Q: What does r2SCAN meta-GGA give for ordered Ga0.25Al0.75As (space group Pmm2)?
A: The crystal density is 4.209 g/cm³, the average nearest-neighbour interatomic distance is 2.427 Å, the cell parameter a is 4.220 Å, the cell parameter along the b axis is 5.794 Å, the c lattice constant is 7.266 Å and the ⟨d⟩ from the As site to its 5 NNs is 2.616 Å.

Task: estimate the DFT (PBE) result for cubic perovskite AlBiO3 (space group Pm-3m).
Answer: crystal density 8.649 g/cm³, average nearest-neighbour interatomic distance 2.053 Å, cell parameter a 3.792 Å and ⟨d⟩ from the Al site to its 6 NNs 1.896 Å
Experiment gives AlBiO3 (perovskite, R3c) a density of 8.201 g/cm³ (from unit-cell volume).

Q: What does rev-vdW-DF2 give for ordered MoSe1.25Te0.75 (space group Pm)?
A: The crystal density is 7.166 g/cm³, the average nearest-neighbour interatomic distance is 2.588 Å, the cell parameter a is 5.858 Å, the cell parameter along the b axis is 3.390 Å, the c lattice constant is 13.56 Å and the ∠(a, c) of the conventional cell is 90.83 deg.

Task: estimate the DFT (PBE) result for LaSbRu2O6 (space group R3).
Answer: crystal density 7.471 g/cm³, average nearest-neighbour interatomic distance 2.107 Å, cell parameter a 5.720 Å, c lattice constant 13.15 Å and ⟨d⟩ from the Sb site to its 6 NNs 2.275 Å

Task: estimate the DFT (PBE) result for SnGe (space group P63mc).
Answer: crystal density 5.305 g/cm³, average nearest-neighbour interatomic distance 2.686 Å, cell parameter a 4.386 Å, c lattice constant 7.191 Å and min. NN distance for Sn 2.686 Å

Q: What does DFT (PBEsol) give for CaHfO2F2 (space group R3m)?
A: The crystal density is 6.625 g/cm³, the average nearest-neighbour interatomic distance is 2.144 Å, the cell parameter a is 3.677 Å, the c lattice constant is 18.53 Å and the mean first-shell distance at the Hf site is 1.948 Å.

Q: What does r2SCAN meta-GGA give for In4Te5O (space group Cm)?
A: The crystal density is 5.176 g/cm³, the average nearest-neighbour interatomic distance is 2.546 Å, the cell parameter a is 7.735 Å, the cell parameter along the b axis is 12.84 Å, the c lattice constant is 7.676 Å and the ∠(a, c) of the conventional cell is 110.5 deg.

Task: estimate the rev-vdW-DF2 result for CdCl2-type NiCl2.
Answer: crystal density 3.695 g/cm³, average nearest-neighbour interatomic distance 2.384 Å, cell parameter a 3.449 Å, c lattice constant 16.96 Å and ⟨d⟩ from the Cl site to its 3 NNs 2.384 Å
In experiments on it, the density is 3.51 g/cm³ (298 K) and a = 3.483, c = 17.4 Å (diffraction).

Task: estimate the DFT (PBE) result for Cu2MgSnS4 (space group I-4).
Answer: crystal density 3.902 g/cm³, average nearest-neighbour interatomic distance 2.361 Å, cell parameter a 5.513 Å, c lattice constant 11.16 Å and ⟨d⟩ from the Mg site to its 4 NNs 2.464 Å

Q: What does DFT (PBE) give for ordered Ca0.5Sr0.5TiO3 (space group Pmm2)?
A: The crystal density is 4.324 g/cm³, the average nearest-neighbour interatomic distance is 2.012 Å, the cell parameter a is 3.878 Å, the cell parameter along the b axis is 7.755 Å, the c lattice constant is 4.078 Å and the ⟨d⟩ from the Ca site to its 12 NNs is 2.807 Å.

Q: What does rev-vdW-DF2 give for HfPdS4 (space group P2/m)?
A: The crystal density is 5.702 g/cm³, the average nearest-neighbour interatomic distance is 2.452 Å, the cell parameter a is 5.650 Å, the cell parameter along the b axis is 3.595 Å, the c lattice constant is 5.927 Å and the ∠(a, c) of the conventional cell is 91.71 deg.

Task: estimate the r2SCAN meta-GGA result for zinc-blende GaAs (space group F-43m) (-1.5% equibiaxial strain in (001)).
Answer: crystal density 5.374 g/cm³, average nearest-neighbour interatomic distance 2.440 Å, shortest center-to-vertex distance in the Ga coordination polyhedron 2.440 Å, distance from gallium to the furthest atom in its first coordination sphere 2.440 Å and out-of-plane strain normal to (001) 1.269 %
Measurements on unstrained GaAs (cubic, F-43m) find a density of 5.32 g/cm³ (298 K).

Task: estimate the rVV10 result for NbSn2S6 (space group P-3m1).
Answer: crystal density 4.315 g/cm³, average nearest-neighbour interatomic distance 2.580 Å, cell parameter a 3.636 Å, c lattice constant 17.57 Å and ⟨d⟩ from the Nb site to its 6 NNs 2.551 Å

Q: What does DFT (PBEsol) give for Sn2InN (space group P63/mmc)?
A: The crystal density is 7.568 g/cm³, the average nearest-neighbour interatomic distance is 2.618 Å, the cell parameter a is 3.274 Å, the c lattice constant is 17.31 Å and the ⟨d⟩ from the Sn site to its 3 NNs is 2.400 Å.

Task: estimate the DFT (PBEsol) result for ScC2 (space group P6/mmm).
Answer: crystal density 4.651 g/cm³, average nearest-neighbour interatomic distance 1.880 Å, cell parameter a 2.760 Å, c lattice constant 3.733 Å and ⟨d⟩ from the C site to its 3 NNs 1.593 Å

Task: estimate the DFT (PBEsol) result for ordered ZnSe0.25S0.75 (space group P-43m).
Answer: crystal density 4.532 g/cm³, average nearest-neighbour interatomic distance 2.341 Å, cell parameter a 5.429 Å and ⟨d⟩ from the Zn site to its 4 NNs 2.351 Å

Task: estimate the DFT-LDA result for Ta2Nb2AsBi3 (space group C2).
Answer: crystal density 12.52 g/cm³, average nearest-neighbour interatomic distance 2.710 Å, cell parameter a 5.218 Å, cell parameter along the b axis 12.21 Å, c lattice constant 5.206 Å and ∠(a, c) of the conventional cell 90.02 deg

Q: What does DFT (PBEsol) give for Be2C (space group Fm-3m) (+2.4% equibiaxial strain in (110))?
A: The crystal density is 2.379 g/cm³, the average nearest-neighbour interatomic distance is 1.875 Å, the shortest center-to-vertex distance in the Be coordination polyhedron is 1.875 Å, the distance from beryllium to the furthest atom in its first coordination sphere is 1.916 Å and the out-of-plane strain normal to (110) is -0.492 %.
When unstrained Be2C (Fm-3m) is measured, the density is 2.44 g/cm³ (ceramic, true specific gravity).

Q: What does DFT (PBEsol) give for MoB2 (space group P63/mmc)?
A: The crystal density is 7.223 g/cm³, the average nearest-neighbour interatomic distance is 1.930 Å, the cell parameter a is 3.000 Å, the c lattice constant is 13.87 Å and the ⟨d⟩ from the Mo site to its 10 NNs is 2.328 Å.
Measurements on MoB2 (hexagonal, P6/mmm) find a density of 7.78 g/cm³ (theoretical density).

Q: What does DFT (PBEsol) give for LiMgNdHg (space group F-43m) (remark: not the ground state)?
A: The crystal density is 6.663 g/cm³, the average nearest-neighbour interatomic distance is 3.122 Å, the cell parameter a is 7.211 Å and the ⟨d⟩ from the Li site to its 8 NNs is 3.122 Å.

Task: estimate the DFT (PBE) result for YFeNi4C8 (space group F-43m).
Answer: crystal density 5.391 g/cm³, average nearest-neighbour interatomic distance 1.868 Å, cell parameter a 8.368 Å and ⟨d⟩ from the C site to its 4 NNs 1.860 Å

Task: estimate the DFT (PBE) result for V2OSeI2 (space group P4mm).
Answer: crystal density 5.048 g/cm³, average nearest-neighbour interatomic distance 2.554 Å, cell parameter a 3.954 Å, c lattice constant 9.484 Å and ⟨d⟩ from the V site to its 2 NNs 1.978 Å

Q: What does DFT (PBEsol) give for Al2SiO5 (space group Cmcm)?
A: The crystal density is 3.616 g/cm³, the average nearest-neighbour interatomic distance is 1.783 Å, the cell parameter a is 3.550 Å, the cell parameter along the b axis is 9.214 Å, the c lattice constant is 9.099 Å and the min. NN distance for Al is 1.815 Å.
In experiments on Al2SiO5 (andalusite, Pnnm), the density is 3.145 g/cm³ (single crystal, 298 K).

Q: What does DFT (PBEsol) give for KCo2Mg9 (space group P6/mmm)?
A: The crystal density is 2.221 g/cm³, the average nearest-neighbour interatomic distance is 2.747 Å, the cell parameter a is 8.991 Å, the c lattice constant is 4.012 Å and the mean first-shell distance at the Mg site is 3.007 Å.